First-principles data

Compound	Space group	Case	Method	Remark	Result	measured
Rb2PtS2	Immm	-1.5% biaxial strain in the (001) plane	HSE06@PBE	-	calculated bandgap 2.33 eV	-
CoNi3Ge2Si2	Pm	-0.75% biaxial strain in the (001) plane	PET-OMat-S (machine-learned potential)	-	volume 12.7 Å³ per atom	-
Ba₂InPO₆	P4/mmm, #123	-	DFT (PBE)	-	density 6.215 g/cm3; nearest-neighbor distance averaged over all atoms 2.072 angstrom; unit-cell parameter a 4.127 angstrom; c-axis lattice parameter 8.100 angstrom; mean distance d_avg of the 2 nearest atoms from the P site 1.574 angstrom	-
TiGaO₃	R3c, #161	-	DFT-LDA	-	density 5.569 g/cm3; nearest-neighbor distance averaged over all atoms 1.923 angstrom; unit-cell parameter a 5.038 angstrom; c-axis lattice parameter 13.48 angstrom; mean distance d_avg of the 6 nearest atoms from the Ga site 2.014 angstrom	-
Na2NiCoAs2	P-4m2	-	DFT (PBE)	-	net magnetization 0.28 Bohr magnetons per atom	-
Fe₄Se₃Te	-	2D sheet	DFT (PBEsol)	doubtful	average DOS within approximately ±0.2 eV of the Fermi level 0.744 states/eV per atom	-
Ga₄Sb₂AsP	P-42m, #111	-	DFT (PBE)	-	density 5.011 g/cm3; nearest-neighbor distance averaged over all atoms 2.513 angstrom; unit-cell parameter a 5.919 angstrom; c-axis lattice parameter 5.943 angstrom; mean distance d_avg of the 4 nearest atoms from the Ga site 2.569 angstrom	-
Li2AgPb	F-43m	-	r2SCAN meta-GGA	-	volume 18.8 Å³ per atom	volume = 18.61 Å³/atom (diffraction)
Ni7Ru	Im-3m	-	DFT-LDA	-	average DOS within approximately ±0.2 eV of the Fermi level 1.784 states/eV per atom; largest on-site spin moment 0.000 Bohr magnetons	-
NiSb	F-43m, #216	-	DFT-LDA	-	volume 21.7 Å³ per atom	NiSb (P63/mmc): volume = 17.22 Å³/atom (diffraction)
α-Cs₃Sb₂Cl₉	P321, #150	-	LAK	-	calculated minimum direct band gap 2.697 eV	Cs3Sb2Cl9 (orthorhombic beta phase, Pnma): optical gap = 2.86 eV (UV-vis absorption)
As₂Sb₂SeTe₅	-	2D sheet	HSE06 hybrid DFT	doubtful	EA 4.28 eV	-